Simulation summary

According to LDA, InGaAl2P4 (space group No. 1) has a mean atomic volume of 21.0 A^3/atom.
At the GGA-PBEsol level, CsNa3 (space group No. 123) shows a mean atomic volume of 50.8 A^3/atom.
At the Stillinger-Weber (force field) level, CdZnTe2 (space group No. 156) shows a mean atomic volume of 31.0 A^3/atom.
According to r²SCAN, MoSiC2 (space group P3m1) has a mean atomic volume of 11.6 A^3/atom.
At the PET-OMAD-S (machine-learned potential) level, ThCr2Si2-type BaRh2As2 shows a mean atomic volume of 20.8 A^3/atom.
According to MACE-MPA-0 (machine-learned potential), In (space group Im-3m) has a mean atomic volume of 27.5 A^3/atom. Experiment gives In (I4/mmm) a volume of 26.02 Å³/atom (diffraction).
At the GGA-PBEsol level, In2Al2AsSb3 (space group No. 6) shows a mean atomic volume of 30.1 A^3/atom.
At the GGA-PBEsol level, SnSi5Ge3C3 (space group Cm) shows a mean atomic volume of 16.1 A^3/atom.
According to PET-OMAD-S (machine-learned potential), HgMg4ZnS4Se2 (space group No. 8) has a mean atomic volume of 23.5 A^3/atom.
At the GGA-PBEsol level, MnCo3PtNi3 (space group No. 115) shows a mean atomic volume of 11.2 A^3/atom.
According to GGA-PBEsol, Ti2TaNbV2N6 (space group C2) has a mean atomic volume of 9.5 A^3/atom.
According to GGA-PBEsol, CuSe2 (space group No. 58) has a mean atomic volume of 18.9 A^3/atom. When it is measured, the volume is 19.43 Å³/atom (diffraction).
According to SevenNet-0+D3(BJ) (machine-learned potential), In3Se2S (space group No. 8) has a mean atomic volume of 28.5 A^3/atom.
At the rev-vdW-DF2 level, SnGeSb4Te8 (space group No. 12) shows a mean atomic volume of 31.8 A^3/atom.
At the r²SCAN level, chalcopyrite CdSnP2 (space group No. 122) shows a mean atomic volume of 25.5 A^3/atom.
According to PET-OMat-S (machine-learned potential), Li8Na4HgPb3 (space group No. 221) has a mean atomic volume of 21.7 A^3/atom.
According to r²SCAN, CuAu3Ag2Sn2 (space group Pn-3m) has a mean atomic volume of 18.5 A^3/atom.
According to PBE+D3(BJ), TaSnS4 (space group P2/m) has a mean atomic volume of 21.3 A^3/atom.
According to PBE+D3(BJ), GaTe (space group No. 160) has a mean atomic volume of 29.8 A^3/atom. In the lab, GaTe (C2/m) shows a volume of 29.94 Å³/atom (diffraction).
According to GGA-PBE, Co4Pd (space group Immm) has a mean atomic volume of 11.9 A^3/atom.
At the MACE-MPA-0 (machine-learned potential) level, TiSiO4 (space group No. 65) shows a mean atomic volume of 9.3 A^3/atom.
According to LDA, rhombohedral GeTe has a mean atomic volume of 26.5 A^3/atom. When GeTe (Fm-3m) is measured, the volume is 27.27 Å³/atom (diffraction).
At the rigid-ion Morse (force field) level, low quartz (SiO2) shows a mean atomic volume of 12.7 A^3/atom. In experiments on it, the volume is 12.58 Å³/atom (diffraction).
According to PBE+D3(BJ), romarchite (SnO) has a mean atomic volume of 17.5 A^3/atom. Experimentally, it has a volume of 17.48 Å³/atom (diffraction).
According to r²SCAN, BaSrTiNbO6 (space group Pmmm) has a mean atomic volume of 12.9 A^3/atom.
According to rVV10, SnGeI4 (space group No. 10) has a mean atomic volume of 39.3 A^3/atom.
According to LDA, Ti2GeSiO8 (space group No. 5) has a mean atomic volume of 18.8 A^3/atom.
At the PET-OMat-S+D3(BJ) (machine-learned potential) level, GaTeCl (space group Pnnm) shows a mean atomic volume of 28.5 A^3/atom. In experiments on it, the volume is 28.80 Å³/atom (diffraction).
At the GGA-PBEsol level, GeO2 (space group No. 1) shows a mean atomic volume of 19.5 A^3/atom. Measurements on GeO2 (P42/mnm) find a volume of 9.22 Å³/atom (diffraction).
At the GGA-PBEsol level, In2GeSiO7 (space group No. 8) shows a mean atomic volume of 12.5 A^3/atom.
According to PET-OMAD-S (machine-learned potential), Ti2NCl (space group No. 187) has a mean atomic volume of 11.9 A^3/atom.
According to SevenNet-0+D3(BJ) (machine-learned potential), PbZrSn2O8 (space group Cmm2) has a mean atomic volume of 13.0 A^3/atom.